Simulation summary

Crystal  Symmetry  System  Functional  Remark  Result  lab value
cubic Ge7C  P-43m, no. 215  -  PBE  without LO-TO splitting  ω_max(Γ) 462 cm-1  -
α-SeBr  -  -  HSE06@PBE  -  calculated minimum direct band gap 2.175 eV  -
C15 LuFe2  Fd-3m, no. 227  spins ferromagnetic  PBEsol  -  DOS near EF (about ±0.2 eV) 0.923 states/eV per atom; near-EF spin polarization 14.72 %; largest on-site spin moment 1.790 μ_B  LuFe2 (Fd-3m): ordered moment = 1.69 μB (polycrystal, for Fe, 4.2 K, 57Fe spin-echo NMR)
Sn2HfTiO6  I4mm  at 4 GPa  RPBE  doubtful: it relaxed to a cell whose proportions differ from the given one's by over 8%  volume per atom 13.9 A^3/atom  -
rhombohedral Ni3SnPbS2  R-3m, no. 166  -  PBE  -  lattice constant a 5.527 angstrom; lattice constant c 14.01 angstrom; density 7.609 g cm⁻³; average nearest-neighbour interatomic distance 2.366 angstrom; d_min(Pb–first shell) 2.828 angstrom; distance from lead to the furthest atom in its first coordination sphere 2.828 angstrom  -
tetragonal GeTiO4  P-421m, no. 113  on the lattice of GeSiO4  PBEsol  -  calculated minimum direct band gap 1.714 eV  -
c-BN  -  -1.5% uniaxial strain along [111]  HSE06  -  calculated minimum direct band gap 10.41 eV  BN (hexagonal (layered), P63/mmc): smallest direct gap = 6.42 eV (film, 300 K, photocurrent excitation spectroscopy)
cubic Sr3AsSb  Pm-3m, no. 221  at 1.5 GPa  PBEsol+D3(BJ)  -  volume per atom 35.3 A^3/atom  -
orthorhombic Ba2Ru2N3F3  Fmm2, no. 42  -  SCAN  -  DOS near EF (about ±0.2 eV) 0.166 states/eV per atom  -
wurtzite ZnSe  P63mc  -  PBE+D3(BJ)  -  calculated minimum direct band gap 1.166 eV  band gap = 2.8 eV (wurtzite)
tetragonal Ga4Al2P3Sb3  P-4m2, no. 115  P-4m2 order with 22% unlike pairs  MACE-MPA-0+D3(BJ) (machine-learned potential)  -  E_rel (reference: P-4m2 ordering, 44% unlike pairs) 0.606 meV per atom  -
monoclinic ordered Ge1.5Si1.5N4  Cc, no. 9  -  LDA  -  electron band mass 0.40 m_e  -